DFT results

* omeiite (OsAs2) in Pnnm, on the r2SCAN structure: HISS calculated Eg^dir 1.91 eV
* epsilon-FeSi in P213: rVV10 second-order elastic constant C33 378 GPa, second-order elastic constant C44 152 GPa, second-order elastic constant C66 152 GPa [measured: C44 125.2 GPa (single crystal, 300 K)]
* B20 AlPt in P2₁3: revPBE+D3 E_f -1.06 eV/atom [measured: formation enthalpy -47.95 kcal/mol (298 K)]
* GdB₆ in Pm3̄m: DFT-LDA spin contribution to the Gd magnetic moment 6.75 μB [measured: ordered moment 6.9 μB (for Gd, by neutron diffraction)]
* tetragonal MoBaO₄: MS2 isotropic shear modulus 24.6 GPa, E (polycrystalline average) 65.0 GPa, ν_iso 0.324, second-order elastic constant C11 94.7 GPa, second-order elastic constant C12 54.3 GPa, second-order elastic constant C13 44.2 GPa
* chalcopyrite ZnSiP₂: revTPSS calculated Eg^dir 1.25 eV [measured: smallest direct gap 3.03 eV (80 K, thermoreflection)]
* ZnY₂BaO₅ in Pnma: HSE06+D3 calculated Eg^dir 4.76 eV
* L12 Pd₃La in Pm3̄m: r2SCAN+rVV10 E_f -0.82 eV/atom
* inverse Heusler CoFe₂Si in F4̄3m: vdW-DF2 spin contribution to the Fe magnetic moment 2.63 μB, spin contribution to the Co magnetic moment 1.07 μB
* Ga₂Y in P6/mmm: PBE+D3 unit cell dimension a 4.185 angstrom, c lattice constant 4.018 angstrom [measured: a = 4.217, c = 4.111 Å (AlB2 type)]
* wurtzite GaN in P63mc: DFT (r2SCAN) unit cell dimension a 3.182 angstrom [measured: a = 3.189, c = 5.186 Å (wurtzite, single crystal, 5e+19 carriers per cm³, 298 K, high-pressure grown platelets)]
* V₂GeC MAX phase: LAK E_f -0.41 eV/atom
* MnBaO₃ in P6₃mc: vdW-DF-cx (remark: in its own antiferromagnetic order) net spin moment 0.00 μB/atom
* thiospinel Cr₂ZnS₄: r2SCAN+D4 B0 99 GPa [measured: bulk modulus 96 GPa (300 K, synchrotron powder XRD in a diamond anvil cell with helium)]
* PrScO3 in Pnma: r2SCAN+D4 (remark: 4f levels left out) calculated VBM–CBM gap 4.90 eV [measured: band gap 4.74 eV]
* Bi4Si3O12 in I-43d: B3LYP B0 51 GPa
* α-Bi₂O₃ in P2₁/c, structure relaxed at the r²SCAN level: B3LYP calculated Eg^dir 4.04 eV [measured: Bi2O3 (β, tetragonal, P-421c): band gap 2.58 eV]
* monoclinic CrSrO₄: SCAN E_f -2.57 eV/atom [measured: formation enthalpy -1435 kJ/mol (monoclinic)]
* CaB₆ in Pm3̄m: hybrid DFT (HSE06) calculated VBM–CBM gap 0.41 eV [measured: band gap 1.15 eV (cubic hexaboride, single crystal, ARPES combined with RIXS and x-ray absorption)]
* Ca2MgSi2O7 in P-421m: optB86b-vdW isotropic shear modulus 39.1 GPa, E (polycrystalline average) 103 GPa, ν_iso 0.316, second-order elastic constant C11 151 GPa, second-order elastic constant C12 84.5 GPa, second-order elastic constant C13 52.5 GPa [measured: C11 175 GPa (295 K, piezoelectric resonance), C13 66 GPa (295 K, piezoelectric resonance)]
* Al₁₄Ca₁₂O₃₃ in I4̄: revPBE+D3 (remark: the highest of several in any direction) LO phonon frequency at Γ 911 cm⁻¹
* rock-salt NiO: revTPSS E_f -0.73 eV/atom [measured: formation enthalpy -58.4 kcal/mol (NaCl type, 298 K)]
* PbCl2-type ThS₂: DFT (PBE) volume 22.6 Å^3/atom [measured: volume 22.25 Å³/atom (diffraction)]
* Li2BeF4 in R-3: BLYP unit cell dimension a 13.519 angstrom, c lattice constant 9.026 angstrom [measured: a = 13.19, c = 8.87 Å (H1_3 type)]